DFT results

Compound, Space group, Case, Theory, Result, experiment
monoclinic Ag3VO4 (silver orthovanadate), "C2, #5", no spin, r²SCAN, volume per atom 14.8 Å³/atom, "Ag3VO4 (C2/c): volume 14.58 Å³/atom (100 K, diffraction)"
tetragonal MnF4 (manganese tetrafluoride), "I41md, #109", -, GGA-PBE, magnetic moment per atom 0.60 μB per atom, -
hexagonal V3GaB5, "P-6m2, #187", -, GGA-PBE, density 5.48 g/cm3; E_hull (compound itself excluded from the hull) 19 meV/atom; E_coh 6.23 eV/atom; DOS at the Fermi level 0.44 per eV per atom, -
Mg10O10S, P2, -, r2SCAN+rVV10, calculated band-gap energy 2.24 eV, -
Cs2BiInI6, Fm-3m, -, r²SCAN, volume per atom 49.7 Å³/atom, -
monoclinic Li2CuCl4 (dilithium tetrachlorocuprate), "C2/m, #12", -, r2SCAN+rVV10, maximum local magnetic moment 0.58 μ_B; volume magnetization μ0M 0.00 T; energy of the lowest non-ferromagnetic order relative to the ferromagnetic state -6 meV per magnetic atom, -
GdRhIn2, Cmcm, -, r²SCAN, magnetic moment per atom 1.85 μB per atom, -
Au4Al, I4/m, -, GGA-PBE, density 15.62 g/cm3; E_hull (compound itself excluded from the hull) 38 meV/atom; E_coh 3.30 eV/atom; DOS at the Fermi level 0.29 per eV per atom, "Au4Al (cubic, P4132): density 16.2 g/cm³"
Sr2RhNbO6, P21/m, -, HSE, calculated band-gap energy 2.30 eV, -
MgZn2-type GdRu2, -, -, r²SCAN, shear modulus G 27 GPa; tensile modulus 77 GPa, -
CsFeO2, I-42d, -, PBE+U, magnetic moment per atom 0.00 μB per atom, -
rhombohedral Bi2Th3O7Se2, "R-3m, #166", -, r2SCAN+rVV10, calculated band-gap energy 1.53 eV, -
cubic Mn3Co4Sn, "Im-3m, #229", -, GGA-PBE, volume per atom 12.6 Å³/atom, -
hexagonal Zr3V2Ge3B, "P63/mcm, #193", -, r²SCAN, ΔHf -0.78 eV/atom, -
cubic Ba2DySbO6, "Fm-3m, #225", -, GGA-PBE, ΔHf -2.65 eV/atom, -
AcInNb2O7, Amm2, -, r²SCAN, magnetic moment per atom 0.00 μB per atom, -
rhombohedral Ba2BiO3I, "R3, #146", -, r2SCANh, ΔHf -2.07 eV/atom, -
Cs2KAlF6, P1, -, r²SCAN, density 4.07 g/cm3; E_coh 4.52 eV/atom, -
Sr3FeSbO7, I4mm, -, r2SCAN+U, ΔHf -2.54 eV/atom, -
MgTiF6, R-3, -, r²SCAN, density 2.92 g/cm3; E_coh 5.22 eV/atom, -
LuNiP, P63/mmc, -, r²SCAN, volume per atom 15.9 Å³/atom, -
hexagonal La3ScAs5, "P63/mcm, #193", -, GGA-PBE, magnetic moment per atom 0.00 μB per atom, -
PtAuSe3, P2/m, -, r2SCAN+rVV10, volume per atom 25.4 Å³/atom, -
LiAuCl2, R-3m, -, r²SCAN, density 5.32 g/cm3; E_hull (compound itself excluded from the hull) 19 meV/atom; E_coh 3.08 eV/atom, -
monoclinic TlVF4, "P21/m, #11", -, r2SCAN+U, magnetic moment per atom 0.00 μB per atom, -
tetragonal Li5PS, "P4/mmm, #123", -, the RPA on the volume (on PBEsol's orbitals), RPA equilibrium volume 13.99 Å³/atom, -
Ti2MnAl, F-43m, -, GGA-PBE, maximum local magnetic moment 2.52 μ_B; volume magnetization μ0M 0.00 T; absolute DOS spin polarization at EF 97 %, -
cubic Sr3Tb2Si3O12, "Ia-3d, #230", -, HSE, volume per atom 13.4 Å³/atom, -
orthorhombic SnCl2 (stannous chloride), "Amm2, #38", -, "a learned potential, which relaxed it where DFT didn't", relaxed volume (MLIP only) 25.26 Å³/atom, -
tetragonal Rb2CrF4, "P4/mmm, #123", -, r2SCAN+U, density 3.37 g/cm3; E_hull (compound itself excluded from the hull) 82 meV/atom, -
rock salt cadmium sulfide, "Fm-3m, #225", -, r2SCAN+rVV10, ΔHf -0.75 eV/atom, "CdS (α (hexagonal), P63mc): formation enthalpy -162 kJ/mol (298 K)"
triclinic magnesium pyroborate, -, -, GGA-PBE, volume per atom 9.8 Å³/atom, "volume 9.52 Å³/atom (296 K, diffraction)"